We ran SevenNet-0 (machine-learned potential) on tetragonal IrPd in #141 (constrained to the IrNi lattice) and found that its C44 is 247.1 GPa, its isotropic Poisson ratio (VRH) is 0.406, its vL (polycrystal) is 6.382 km/s, its polycrystalline transverse sound velocity is 2.536 km/s and its ΘD (elastic) is 366.7 K.

When monoclinic RuO4 in #15 ((001) plane strained biaxially by +2%, remaining dimensions unchanged) is calculated with r2SCAN+D3(BJ), the computed minimum vertical band gap is 2.683 eV.

We ran hybrid DFT (HSE06) on cubic UAu4Al in #216 and found that its heat of formation is -0.16 eV per atom.

When monoclinic CuPd3Au2Sn8 in #6 is calculated with hybrid DFT (HSE06), the heat of formation is -0.33 eV per atom.

When trigonal In6N5As in #157 ([11-20] axis strained uniaxially by -1.6%) is calculated with BEEF-vdW, the strain energy is 1.741 meV/atom and the axial stress under uniaxial loading (tensile positive) is -1.879 GPa.

When rhombohedral ordered LiLuPdSn0.5Si0.5 in #160 (constrained to the Li2Lu2Pd2SiGe lattice) is calculated with DFT (r2SCAN), the ΘD (elastic) is 335.2 K.

We ran DFT-PBEsol on trigonal B6PBi3Sb2 in #156 ([1-100] axis strained uniaxially by +2.4%) and found that its cell volume per atom is 18.3 Å^3/atom.

When orthorhombic V6CrRu in #65 (P = 5 GPa) is calculated with DFT-PBEsol, the cell volume per atom is 12.5 Å^3/atom.

We ran PBE0 on chalcopyrite AgInSe2 in #122 ((110) biaxial strain, ε = -0.5%) and found that its computed minimum vertical band gap is 1.573 eV. Experimentally, unstrained AgInSe2 (chalcopyrite, I-42d) has a band gap of 1.24 eV (direct).

When LaCuO3 in R-3c (+0.5% biaxial strain in the (0001) plane) is calculated with DFT-PBEsol, the cell volume per atom is 11.4 Å^3/atom. Measurements on unstrained LaCuO3 (R-3c) find a volume of 11.54 Å³/atom (diffraction).

When In4GaSb5 in I-4 is calculated with PET-OMat-S (machine-learned potential), the heat of formation is -0.11 eV per atom.

We ran DFT (LDA) on monoclinic ordered Zr0.5Ti1.5CoNiGe2 in #6 (P = 6 GPa) and found that its electronic density of states near the Fermi level (within about 0.4 eV) is 0.735 states/eV per atom.

When Ag5Au3 in P2/m is calculated with hybrid DFT (HSE06), the computed energy gap is 0.00 eV.

We ran DFT (r2SCAN) on β-TaNO ([001]–[010] shear strain: +0.75%) and found that its strain energy is 0.216 meV/atom and its shear stress is 0.861 GPa.

When tetragonal AgCdSbS4 in #82 is calculated with DFT (LDA) (remark: doubtful: it relaxed to a cell whose proportions differ from the given one's by over 8%), the lowest zone-center optical phonon frequency (negative if imaginary) is 50.57 cm⁻¹.

When BaZrPd2Sb2 in P-3m1 (-1.5% biaxial strain in the (0001) plane) is calculated with MACE-MPA-0 (machine-learned potential), the strain energy is 5.129 meV/atom and the mean in-plane stress σ∥ (positive = tensile) is -2.220 GPa.

We ran DFT-PBEsol on orthorhombic MnFe14Si in #65 ([100] axis strained uniaxially by +1.5%) and found that its cell volume per atom is 10.8 Å^3/atom.

When monoclinic U2CoS5 in #15 ((001) biaxial strain, ε = +3%) is calculated with DFT-PBEsol, the cell volume per atom is 18.1 Å^3/atom.

When BaAg2GeS3Se in P21 is calculated with PET-OMat-S (machine-learned potential), the lowest zone-center optical phonon frequency (negative if imaginary) is 30.12 cm⁻¹.

When monoclinic ordered In0.8Al0.2N in #8 is calculated with PET-OMat-S (machine-learned potential), the cell volume per atom is 14.8 Å^3/atom.

We ran SevenNet-0 (machine-learned potential) on rhombohedral MgTi3Ir4 in #166 and found that its cell volume per atom is 15.4 Å^3/atom.

When rhombohedral AlH3 in #167 (P = 15 GPa) is calculated with DFT-PBEsol, the directionally averaged hole effective mass (harmonic mean) is 0.636 m_0.

When hexagonal Ni6CuGe in #187 ([1-100] axis strained uniaxially by +3%) is calculated with DFT-PBEsol, the a-axis lattice constant is 5.065 Å, the unit cell dimension c is 4.008 Å, the density ρ is 9.302 g/cm3, the average nearest-neighbor distance is 2.443 Å, the shortest Ge–X distance (X in the first shell) is 2.454 Å and the maximum distance from Ge to its first-shell neighbors is 2.539 Å.

We ran HISS on orthorhombic V6MnCo in #65 (P = 7.5 GPa) and found that its cell volume per atom is 11.6 Å^3/atom.